Simulation summary

| Crystal | Symmetry | System | Method | Remark | Result | experimental value |
|---|---|---|---|---|---|---|
| monoclinic Ge2C | No. 4 | neutral germanium vacancy defect (Vac_Ge) (next to 4 Ge), 24 atoms/cell | DFT-r2SCAN | - | D(E) averaged from about 0.4 eV below to about 0.4 eV above EF 0.201 states/eV per atom | - |
| Hf4NiSn | P4/mcc | (101) surface, 6.3 Å film | DFT-PBEsol | - | surface energy σ 1.76 J/m^2 | - |
| tetragonal Cs2AgF4 | - | - | DFT (LDA) | - | average volume per atom 19.2 Å³ per atom | volume = 21.27 Å³/atom (diffraction) |
| MgPtCuIn | F-43m | (110) surface, 11.2 Å film | DFT-r2SCAN | - | average nearest-neighbour interatomic distance 2.673 angstrom; vertical distance between the film's topmost and bottommost nuclei 9.650 angstrom; shortest nearest-neighbor distance 2.592 angstrom | - |
| monoclinic HfZrSe3Te | No. 12 | atomically thin sheet, 2 monolayers | HISS | - | theoretical smallest direct gap 0.807 eV | - |
| Ge6SSe2Te3 | P1 | - | DFT (LDA) | - | theoretical maximum gap around the Fermi energy 0.361 eV; theoretical energy gap between occupied and unoccupied states 0.361 eV | - |
| hexagonal BaPd2Cu3 | No. 191 | neutral copper vacancy defect (Vac_Cu), relative to the pure elements, supercell of 36 atoms | MACE-MPA-0 (machine-learned potential) | - | ΔEf 0.80 eV | - |
| TiPd2In | P63/mmc | (10-10) surface, 3.8 Å film | r2SCAN+SOC | - | D(E) averaged from about 0.2 eV below to about 0.2 eV above EF 1.276 states/eV per atom | - |
| orthorhombic BaAu2SnSe4 | No. 23 | - | GW (G0W0 from r2SCAN) | - | theoretical band gap 1.80 eV | - |
| monoclinic zinc metavanadate (ZnV2O6) | No. 5 | - | PBEsol0 | - | theoretical maximum gap around the Fermi energy 4.844 eV; theoretical energy gap between occupied and unoccupied states 4.844 eV | ZnV2O6 (C2/m): band gap = 2.09 eV (powder, diffuse reflectance) |
| URuGa5 | P4/mmm | Au substituting for Ru, 25% Au | DFT-r2SCAN | not the ground state; doubtful | D(E) averaged from about 0.4 eV below to about 0.4 eV above EF 0.486 states/eV per atom; spin polarization ratio near the Fermi energy 1.08 %; largest on-site spin moment 2.379 μB | - |
| monoclinic In4AlAsSb4 | No. 8 | - | DFT-r2SCAN | doubtful: the k-mesh, or the interpolation on it, may be too coarse | a 7.804 angstrom; unit-cell parameter b 4.544 angstrom | - |